Calculated properties

## Cd1 Ir2 Sn2 (space group P-3m1), biaxial ε∥ = +3%, (0001) plane
OFR2 results
mean atomic volume: 19.8 Å³/atom

## Cd2HgZnS4 (space group R3m)
r2SCAN results
mean atomic volume: 24.0 Å³/atom

## ordered Mg0.8Hg0.2S0.2Te0.8 (space group R3m)
LDA results
mean atomic volume: 31.0 Å³/atom

## Ni4 Ru1 Ta1 (space group F-43m)
r2SCAN results
remark: doubtful
mean atomic volume: 12.0 Å³/atom

## Cu2 Fe1 In4 (space group I4/mmm)
PET-OMat-S (machine-learned potential) results
remark: not the ground state
mean atomic volume: 18.6 Å³/atom

## Cu6 Pt1 Zn1 (space group P4/mmm)
r2SCAN results
mean atomic volume: 12.2 Å³/atom

## Al1 In3 N3 P1 (space group P3m1)
PBEsol results
mean atomic volume: 16.2 Å³/atom

## Pb4 Sn1 Te5 (space group R-3m), biaxial ε∥ = -1%, (0001) plane
GFN1-xTB (tight binding) results
mean atomic volume: 29.0 Å³/atom

## Au1 O3 V1 (space group Cm)
PET-OMAD-S (machine-learned potential) results
mean atomic volume: 15.8 Å³/atom

## Al4N2PSb (space group Pm)
PBEsol results
mean atomic volume: 16.1 Å³/atom

## Al3 Hf2 Ir3 Mg3 Ti1 (space group Imm2), biaxial ε∥ = +1.5%, (001) plane
PBEsol results
mean atomic volume: 15.9 Å³/atom

## Cd2 Cu1 In1 Se4 (space group Cm)
HISS results
mean atomic volume: 26.5 Å³/atom

## chalcopyrite Ga0.5Al0.5N, biaxial ε∥ = +1.6%, (100) plane
r2SCAN results
mean atomic volume: 11.1 Å³/atom

## C2 Na1 O2 (space group C2/m)
r2SCAN results
mean atomic volume: 12.3 Å³/atom

## AlB2-type CrB2, biaxial ε∥ = +0.75%, (11-20) plane
PBEsol results
mean atomic volume: 7.4 Å³/atom
lab value: unstrained CrB2 (P6/mmm): volume = 7.82 Å³/atom (diffraction)

## Ag1 La2 Zn3 (space group Cm)
SevenNet-l3i5 (machine-learned potential) results
mean atomic volume: 23.4 Å³/atom

## Co2 Fe1 Mn1 Ni6 (space group Pm)
SevenNet-l3i5 (machine-learned potential) results
mean atomic volume: 10.6 Å³/atom

## I6 Li2 Sn1 (space group R-3)
r2SCAN+D3(BJ) results
mean atomic volume: 34.3 Å³/atom

## rock-salt CaO (space group Fm-3m), +0.8% biaxial strain in the (111) plane
LDA results
mean atomic volume: 13.2 Å³/atom
lab value: unstrained CaO (Fm-3m): volume = 13.94 Å³/atom (298 K, diffraction)

## C1 N3 Ru1 Ti3 (space group P4mm)
PBEsol results
mean atomic volume: 9.5 Å³/atom

## As2 Be2 Ca1 (space group P-3m1)
PBEsol results
mean atomic volume: 17.2 Å³/atom

## HgSnSe (space group Cmme), at 1.5 GPa
PET-OMAD-S (machine-learned potential) results
mean atomic volume: 24.8 Å³/atom

## Co1 La1 O3 (space group Imma)
PET-OMat-S (machine-learned potential) results
mean atomic volume: 11.5 Å³/atom
lab value: Co1 La1 O3 (Pm-3m): volume = 11.15 Å³/atom (diffraction)

## NiAs-type SnCu
TPSS results
mean atomic volume: 18.7 Å³/atom
lab value: volume = 19.33 Å³/atom (diffraction)